* ordered Hg0.25Zn0.75Se in Cm: PBEsol cell volume per atom 23.9 Å^3/atom
* Sr2HgB2O6 in R-3m, -1% biaxial strain in the (0001) plane: LAK calculated band gap 2.06 eV
* 2H-GaAs: PBE+D3 formation energy per atom -0.37 eV atom⁻¹; vs lab value: GaAs (F-43m): formation enthalpy -17 kcal/mol, or -0.369 eV/atom (298 K)
* MgAl4SnN6 in Cm: PET-OMAD-S (machine-learned potential) cell volume per atom 11.5 Å^3/atom
* Ca3ZnO4 in P-6m2: MACE-MPA-0 (machine-learned potential) Voigt–Reuss–Hill shear modulus 29.46 GPa, VRH-averaged elastic modulus E 79.19 GPa, c11 105.9 GPa, c12 83.36 GPa, c13 55.75 GPa, c33 163.1 GPa
* demicheleite-(Br) (BiSBr), +3.6% uniaxial deformation along [010]: LDA conduction-band effective mass 0.41 mₑ
* Hf2TiVO8 in Cm: PBEsol cell volume per atom 13.0 Å^3/atom
* NaCl-type CsI: LDA (remark: without LO-TO splitting) ω_max(Γ) 72 cm-1; vs lab value: CsI (Pm-3m): highest zone-centre phonon 63.7 cm⁻¹ (give or take 1.7)
* K2MnF4 in I4/mmm, (001) plane strained biaxially by +0.5%: PBEsol calculated band gap 2.04 eV
* ZnTeO4 in Pnma: PBE (remark: doubtful) calculated min. direct gap 1.081 eV
* Ga3ScO6 in R3: MACE-MPA-0 (machine-learned potential) c44 66.56 GPa, VRH Poisson's ratio 0.319, vL (polycrystal) 7.113 km/s, speed of sound (shear waves, polycrystal) 3.669 km/s, elastic Debye temperature θD 558.9 K
* EuZnGe in Immm: MACE-MPA-0 (machine-learned potential) formation energy per atom -0.53 eV atom⁻¹
* SrTiO3 in R3m, +2.25% biaxial strain in the (11-20) plane, other dimensions held: PBE (remark: doubtful: the cells may differ in a second way, such as a distortion that only some of them made, so their differences needn't come from the stated change; without LO-TO splitting) ω_max(Γ) 549 cm-1; vs lab value: unstrained SrTiO3 (cubic perovskite, Pm-3m): highest zone-centre phonon 544 cm⁻¹ (single crystal, 300 K, infrared ellipsometry)
* SrCd2Ge2 in I4/mmm: PBEsol+D3(BJ) (remark: doubtful: it includes the strain energy of another functional's geometry) formation energy per atom -0.35 eV atom⁻¹
* Ca2ZrTiO6 in I4/m: HSE06 calculated min. direct gap 4.435 eV
* Ba3ZrTi2O9 in P4/mmm: r2SCAN formation energy per atom -3.45 eV atom⁻¹